{"compound": "rhombohedral As2BNa3", "space_group": "R-3c, no. 167", "method": "r2SCAN+rVV10", "calculated E_g (direct) [eV]": 2.11}
{"compound": "orthorhombic CuS2Y", "space_group": "Pnma, no. 62", "method": "HSE06", "calculated E_g (direct) [eV]": 2.75}
{"compound": "trigonal BIO3Pb2", "space_group": "P321, no. 150", "method": "r2SCAN+rVV10", "calculated E_g (direct) [eV]": 3.46}
{"compound": "molybdomenite (lead selenite)", "method": "HSE06", "calculated E_g (direct) [eV]": 4.12, "calculated band gap with SOC [eV]": 3.83, "lab value": "band gap 3.17 eV"}
{"compound": "trigonal AsHgO3", "space_group": "P-31m, no. 162", "method": "HSE06", "calculated E_g (direct) [eV]": 2.88}
{"compound": "WOCl4", "space_group": "I4", "method": "HSE06", "calculated E_g (direct) [eV]": 3.06}
{"compound": "orthorhombic AlBrSe", "space_group": "Pnma, no. 62", "method": "HSE06", "calculated E_g (direct) [eV]": 4.06}
{"compound": "orthorhombic barium chloroiodide", "space_group": "Pnma, no. 62", "method": "HSE06", "calculated E_g (direct) [eV]": 4.66}
{"compound": "orthorhombic SiCH2Br2", "space_group": "Ima2, no. 46", "method": "HSE06", "calculated E_g (direct) [eV]": 5.63}
{"compound": "tetragonal F8Li2PbZr", "space_group": "I-4, no. 82", "method": "HSE06", "calculated E_g (direct) [eV]": 6.78}
{"compound": "rhombohedral CuO4RhZn2", "space_group": "R-3m, no. 166", "method": "r²SCAN", "calculated E_g (direct) [eV]": 1.53}
{"compound": "orthorhombic F2O4Pb2W", "space_group": "Aea2, no. 41", "method": "r²SCAN", "calculated E_g (direct) [eV]": 3.01}
{"compound": "orthorhombic AgCdCsS2", "space_group": "Cmme, no. 67", "method": "r2SCAN+rVV10", "calculated E_g (direct) [eV]": 2.57, "lab value": "AgCdCsS2 (alloy, I4/mmm): band gap 2.42 eV (diffuse reflectance)"}
{"compound": "orthorhombic lithium hydrogen selenide", "space_group": "Ama2, no. 40", "method": "HSE06", "calculated E_g (direct) [eV]": 3.77}
{"compound": "Au3N", "space_group": "Pm-3m", "method": "HSE06", "calculated E_g (direct) [eV]": 1.76}
{"compound": "tetragonal CaPbS2", "space_group": "I41/amd, no. 141", "method": "HSE06", "calculated E_g (direct) [eV]": 2.00}